Calculated properties

r2SCAN predicts that tetragonal Al6MoO16Sr4 (I-4m2) has a ΔEf of -3.19 eV/atom. r2SCAN predicts that In5As3S3 (Cm) has a density of 4.81 g/cm^3, an energy above the lowest-energy combination of other phases of 29 meV/atom and a cohesive energy of the solid of 3.21 eV/atom. r2SCAN gives monoclinic Cu2IrO5 (C2/c) a largest local moment of 0.67 μ_B, a saturation magnetization of 0.00 T, an absolute value of the spin polarization at EF of 0.00 % and an energy change from FM to the most stable non-FM ordering of -36 meV per magnetic atom. r2SCAN+U predicts that Ca15Cu16ZnO32 (C2/m) has a density of 4.90 g/cm^3 and an energy above the lowest-energy combination of other phases of 38 meV/atom. r2SCAN+rVV10 predicts that orthorhombic CaBi2Ta2O9 (calcium bismuth tantalate) (Cmc2_1) has a volume per atom of 13.1 Å³/atom. When it is measured, the volume is 13.21 Å³/atom (diffraction). r2SCAN+rVV10 predicts that triclinic SbPS4 (antimony thiophosphate) (P-1) has a ΔEf of -0.32 eV/atom. r2SCAN predicts that Pd13Ga5 (C2/m) has a ΔEf of -0.56 eV/atom. r2SCAN predicts that rhombohedral Co8MnY3 (R3m) has a calculated electronic band gap of 0.00 eV. the study of doping limits (r2SCAN, against HSE06's band edges) predicts that tetragonal AlCu2InSe4 (I-4) has an upper limit of the Fermi level under n-type doping, measured down from the CBM of 0.38 eV, a Fermi-level limit for hole doping, measured upward from the top of the valence band of -0.13 eV and a lesser of the p-type doping limit above EV and the n-type doping limit below EC of -0.13 eV. r2SCAN predicts that the (100) surface of Pt3Cd2 (P4/m) has a WF of 4.59 eV. r2SCAN gives the (010) surface plane of orthorhombic GaS2Tb3 (Immm) a WF of 3.33 eV. the study of adsorption in HSE06 (starting from r2SCAN's structures) predicts that the (11-20) surface plane of rhombohedral Ag3Ca4In (R-3m) has an Ead of S using HSE06 of -2.045 eV.